DFT results

[TM] Li₂SiF₆ (space group P3̄1m): ΔH_f = -3.2 eV per atom; vs lab value: Li2SiF6 (P321): formation enthalpy = -688.9 kcal/mol (298 K)
[PET-MAD-S 1.6+D3(BJ) (machine-learned potential)] CsK₄F₅ (space group C2/m): ΔH_f = -3.0 eV per atom
[HSE06] TaN (space group Cmcm): density of states N(E) averaged over approximately E_F ± 0.4 eV = 0.194 states/eV per atom
[HSE06] Pb3MgSe2Te2 (space group R3m), +1% biaxial strain in the (10-10) plane: atomic volume = 30 Å3/atom
[HSE06] BaCaHg₂Al₂ (space group P3̄m1): density of states N(E) averaged over approximately E_F ± 0.2 eV = 0.312 states/eV per atom, Hill-averaged shear modulus G_H = 32.15 GPa, VRH-averaged elastic modulus E = 77.41 GPa, single-crystal elastic constant C11 = 112.1 GPa, single-crystal elastic constant C12 = 21.53 GPa, single-crystal elastic constant C13 = 19.46 GPa
[PBEsol] corundum-type In₂O₃ (remark: without LO-TO splitting): highest optical phonon frequency at Γ = 589 1/cm; vs lab value: highest zone-centre phonon = 590 cm⁻¹ (the highest Raman-active mode, of Eg symmetry, at room temperature, by Raman scattering, on a powder)
[PBEsol+DMFT] 1T-TiTe₂ (space group P3̄m1): long-time d-shell moment in the paramagnet (maximum over sites) = 0.115 Bohr magnetons, largest equal-time local magnetic moment of any d shell = 1.539 Bohr magnetons, quasiparticle mass renormalisation = 1.161
[PBEsol] V₇Pt (space group Im3̄m): frequency of the lowest Γ-point optical mode (negative values denote imaginary frequencies) = 156.8 1/cm, electron-phonon mass enhancement parameter λ = 0.294, mean free path of electrons at 300 K = 7.292 nm
[r2SCAN+rVV10] Ni₄TeS₃ (space group Pm), ε = +1.5% along [100], all other strain components zero: frequency of the lowest Γ-point optical mode (negative values denote imaginary frequencies) = 73.58 1/cm
[r2SCAN+D4] AuNCO (space group Cmcm): frequency of the lowest Γ-point optical mode (negative values denote imaginary frequencies) = 25.75 1/cm, one-third of the trace of the high-frequency dielectric tensor = 5.377, long-wavelength index of refraction (isotropic average) = 2.319
[r2SCAN] SrSc2HfO6 (space group R3): ρ = 5.828 g/cm^3, mean distance to the closest neighbouring atom = 2.095 Å, unit-cell parameter a = 5.534 Å, c = 14.57 Å, avg. NN distance at the Sc site (6 neighbors) = 2.129 Å
[PET-OMat-S (machine-learned potential)] CrB-type YSi (remark: without LO-TO splitting): highest optical phonon frequency at Γ = 334 1/cm
[PBEsol] VNi₅ (space group C2/m), ε = +1.5% along [001], all other strain components zero: density of states N(E) averaged over approximately E_F ± 0.2 eV = 1.051 states/eV per atom, ΔE vs. the undeformed cell = 2.883 meV atom⁻¹, uniaxial normal stress (compression negative) = 5.595 GPa
[PBEsol+DMFT] CaPtNiSi2 (space group I-4m2): long-time d-shell moment in the paramagnet (maximum over sites) = 0.086 Bohr magnetons, largest equal-time local magnetic moment of any d shell = 0.979 Bohr magnetons, quasiparticle mass renormalisation = 1.130
[MACE-MPA-0 (machine-learned potential)] MgNb₂O₆ (space group C2/m): Hill-averaged shear modulus G_H = 43.18 GPa, VRH-averaged elastic modulus E = 113.4 GPa, Poisson's ratio ν_H in the Hill approximation = 0.313, longitudinal wave velocity of the polycrystalline aggregate = 6.037 km/s, shear sound speed (polycrystalline) = 3.152 km/s, Debye temperature from elastic wave velocities = 446.6 K
[HSE06] Y₂PdZnO₆ (space group R3̄): theoretical lowest direct bandgap = 3.372 eV, directional harmonic mean hole mass ⟨1/m_h*⟩⁻¹ = 1.712 m_e